Simulation summary

| crystal | symmetry | case | method | computed band gap [eV] | observed |
|---|---|---|---|---|---|
| KNbF6 | P42/mcm | - | an optimally tuned hybrid with spin-orbit coupling | 10.8 | - |
| strontium gallate | P2₁/c | - | r2SCAN meta-GGA | 3.9 | SrGa2O4 (phase not stated): optical gap 4.7 eV (optical absorption) |
| Hf3SnO8 | P2 | - | HSE06 hybrid DFT | 5.5 | - |
| chalcopyrite cadmium silicon arsenide | - | - | HSE06 hybrid DFT | 1.5 | band gap 1.55 eV (chalcopyrite, 298 K, direct) |
| LiCu₂Sn | P6₃/mmc | - | r2SCAN meta-GGA | 0.0 | - |
| Hf3SiO8 | P-43m | - | G0W0 with spin-orbit coupling | 6.6 | - |
| La2Zr2O7 | Fd-3m | start: r²SCAN | GW (G0W0@r2SCAN) | 6.0 | - |
| ordered Sn₀.₁₂₅Ge₀.₈₇₅ | P4̄3m | - | r2SCAN meta-GGA | 0.0 | Sn0.125Ge0.875 (alloy, Fd-3m): band gap 0.44 eV (film, 295 K, micro-photoluminescence peak of the direct band-edge emission) |
| SrIn₂P₂ | P6₃/mmc | - | HSE06 hybrid DFT | 1.0 | - |
| zinc-blende GaN | F-43m | - | HSE06 hybrid DFT | 3.0 | band gap 3.23 eV (cubic, 300 K) |
| Zn₃BeSe₄ | P4̄3m | - | HSE06 hybrid DFT | 3.0 | - |
| rock-salt SrO | Fm-3m | - | DD-r2SCANH with spin-orbit coupling | 6.1 | band gap 5.8 eV |
| Ba₂InSbO₆ | Fm3̄m | - | HSE06 hybrid DFT | 2.6 | - |
| ordered Mg₀.₅Hg₀.₅Se | Pmn2₁ | - | HSE06 hybrid DFT | 1.3 | - |
| Ca₅As₄P₄ | C2/m | - | HSE06 hybrid DFT | 1.7 | - |
| ScF3 | Pm-3m | - | DD-RSH-CAM | 14.1 | - |
| Mg₂ZnO₃ | Immm | - | r2SCAN meta-GGA | 3.6 | - |
| barium zirconium borate | R3̄c | - | evGW0 | 7.5 | - |
| chalcopyrite BeSiAs₂ | - | - | r2SCAN+rVV10 | 1.3 | - |
| Heusler Co₂FeGe | - | - | r2SCAN meta-GGA | 0.0 | - |
| YCu₆Ge₂ | P4/mmm | - | r2SCAN meta-GGA | 0.0 | - |
| ordered LiTa₀.₂₅Nb₀.₇₅O₃ | R3 | - | r2SCAN meta-GGA | 4.0 | LiTa0.25Nb0.75O3 (alloy, R3c): band gap 4.1 eV (diffuse reflectance) |
| lithium azide | C2/m | - | DD-r2SCANH | 6.8 | - |
| Ba2Bi2O5 | P21/c | - | HSE06 hybrid DFT | 2.9 | - |